formula; symmetry; system; experiment; functional; remark; result
ZrNbV2Ge2; P4mm; -; -; PET-OMat-S (machine-learned potential); -; mean atomic volume 16.3 Å3/atom
Cs3RbF4; Im-3m; -; -; PBEsol; -; mean atomic volume 22.2 Å3/atom
LaCoGa5; P4/mmm; -; -; optB88-vdW; doubtful: it includes the strain energy of another functional's geometry; E_form -0.39 eV atom⁻¹
half-Heusler TiNiGe; F-43m; -; -; SCAN; -; directional harmonic mean hole mass ⟨1/mh*⟩⁻¹ 0.804 m_e
CuAu-type NiPt; -; biaxial ε∥ = -1.2%, (100) plane; unstrained Ni0.5Pt0.5 (alloy, Fm-3m): saturation moment per atom 0.22 μB (average moment per atom); LDA; -; magnetization M 0.00 μB per atom
NbSe2Cl2; -; 2D sheet, -2% in-plane uniaxial strain perpendicular to the shortest lattice vector; -; GW (G0W0 from r2SCAN); -; calculated minimum direct energy gap 3.118 eV
KPH; P1; +1.5% axial strain in the [100] direction; -; HSE06; -; calculated band gap 2.83 eV
ilmenite-type ZnTiO3; R-3; -; -; revTPSS; -; directional harmonic mean hole mass ⟨1/mh*⟩⁻¹ 1.403 m_e
MgZn2Cl6; C2/m; biaxial ε∥ = -1.5%, (001) plane; -; vdW-DF-cx; doubtful; directional harmonic mean hole mass ⟨1/mh*⟩⁻¹ 1.091 m_e
HfTa2VO8; C222; -; -; PET-OMat-S (machine-learned potential); -; mean atomic volume 13.5 Å3/atom
MgCdZn5O7; R3m; at 5 GPa; -; PET-MAD-S 1.6 (machine-learned potential); -; mean atomic volume 11.9 Å3/atom
Ti5Au; C2/m; -; -; SG4; -; density of electronic states g(E) within roughly 0.2 eV on either side of the Fermi level 1.688 states/eV per atom
SrScF5; Immm; -; -; HSE06; -; E_form -4.13 eV atom⁻¹
TlAgCdS2; P2/c; -; -; HSE06; -; calculated minimum direct energy gap 2.624 eV
ZnMoF6; I4/mmm; -; -; PBEsol; -; "density of electronic states g(E) within roughly 0.4 eV on either side of the Fermi level 0.514 states/eV per atom; spin polarization near EF 100 %; maximum local spin moment 1.684 μ_B"
double perovskite Cs2NaScCl6; Fm-3m; -; -; PBEsol+SOC; doubtful; directional harmonic mean hole mass ⟨1/mh*⟩⁻¹ 1.681 m_e
Sr2Au3Ag4; Fmmm; +0.75% axial strain in the [001] direction; -; MACE-MPA-0 (machine-learned potential); -; mean atomic volume 22.5 Å3/atom
CaGa4O7; C2/c; [100], [010] shear strain component = +1.5%; -; PBEsol; -; "energy difference ΔE with respect to the unstrained lattice 0.195 meV/atom; shear stress σs 0.307 GPa"
Sn3Pb5O8; I4mm; -; -; HSE06; doubtful: it includes the strain energy of another functional's geometry; E_form -1.17 eV atom⁻¹
chalcostibite copper antimony disulfide; -; -3.6% axial strain in the [010] direction; unstrained CuSbS2 (Pnma): smallest direct gap 1.6 eV (300 K, optical absorption); M06-2X; -; calculated minimum direct energy gap 4.478 eV
MnZnF4; Pnc2; -; -; HSE06; not the ground state; maximum local spin moment 4.444 μ_B
YBi; Pm-3m; -; -; PBEsol; doubtful: the cell is unstable against strain in DFT; "second-order elastic constant C11 48.45 GPa; second-order elastic constant C12 67.18 GPa; second-order elastic constant C44 -33.95 GPa"
C4H6O2Se2; P-1; in the C4H6O2S2 lattice; -; r2SCAN+D3(BJ); -; calculated band gap 1.93 eV
CoCu5; C2/m; -; -; PBEsol; -; mean atomic volume 11.2 Å3/atom